DFT-PBEsol predicts that a Na-on-Ca substitution in CaAgTaS4 [Cmcm, #63] (site fraction 1/4) has an energy of substitution of 3.04 eV.
DFT-PBEsol predicts that Zn substituting for Al in GaAlNAs [Pmn21] (1 in 8) has a N(E) within ~0.4 eV of EF of 0.067 states/eV per atom.
DFT-PBEsol predicts that the (001) face of Cs2PbBrI3 [Immm, #71] (9.5 Å thick layer) has an E_vac − E_VBM of 4.88 eV.
DFT-r2SCAN gives the (11-20) face of YGa3Al2 [P-3m1, #164] (4.5 Å thick layer) (remark: doubtful) a N(E) within ~0.2 eV of EF of 0.579 states/eV per atom.
DFT-r2SCAN gives the (100) face of ScAu3 [Pmmn, #59] (9.6 Å thick layer) a work function Φ of 4.45 eV.
DFT-PBEsol gives a Se-on-F substitution (3-fold site) in KH4F5 [I4_1/a, #88] (site fraction 1/20) a calculated max. energy gap near EF of 3.895 eV and a calculated E_gap (HOMO-LUMO) of 0.394 eV.
DFT-PBEsol predicts that a Pb-on-Ge substitution (site 3 of 3) in Ge3Si [Pmma, #51] (site fraction 1/24) has an energy of substitution of 1.10 eV.
r2SCAN+D3(BJ) predicts that Bi2Te2Se [Cm, #8] has a ΔHf of -0.30 eV per atom. Measurements on Bi2Te2Se (R-3m) find a formation enthalpy of -102 kJ/mol, or -0.211 eV per atom (at 298 K, by electromotive force measurements).
BEEF-vdW gives a neutral Ta vacancy (site 2 of 2) in NaSr2Ta3O9 [P-3m1] (30-atom cell) a N(E) within ~0.4 eV of EF of 0.386 states/eV per atom.
DFT-PBEsol predicts that a S-on-As substitution (site 4 of 4) in In6AlP3As4 [Cm, #8] (site fraction 1/12) has an energy of substitution of -1.24 eV.
BEEF-vdW predicts that Co2Pt2Ni3 [Cm, #8] has a N(E) within ~0.4 eV of EF of 1.255 states/eV per atom, a DOS spin polarization near EF of -64.99 % and a highest spin moment of any atom of 1.792 μB.
DFT-r2SCAN predicts that the (11-20) face of AgZn2Ga [R3m, #160] (5.8 Å thick layer) (remark: doubtful: it includes the strain energy of another functional's geometry) has an E_surf of 0.73 J/m².
r2SCAN+SOC predicts that a neutral missing Y atom (site 1 of 2) in LaY4Al5 [P4/mmm, #123] (supercell size: 40 atoms) has a N(E) within ~0.4 eV of EF of 0.524 states/eV per atom.
OFR2 predicts that a Hf-on-Ti substitution in ilmenite MgTiO3 (12.5% Hf doping) has a calculated max. energy gap near EF of 3.781 eV and a calculated E_gap (HOMO-LUMO) of 3.781 eV. In experiments on undoped MgTiO3 (geikielite, R-3), the band gap is 3.7 eV.
rev-vdW-DF2 gives ZrCrNi4 [F-43m, #216] (remark: not the ground state) a N(E) within ~0.4 eV of EF of 1.033 states/eV per atom, a DOS spin polarization near EF of 11.82 % and a highest spin moment of any atom of 3.247 μB.
DFT-r2SCAN gives the (10-10) surface of InBiO2 [P63/mmc] (14.5 Å film) a N(E) within ~0.2 eV of EF of 0.151 states/eV per atom.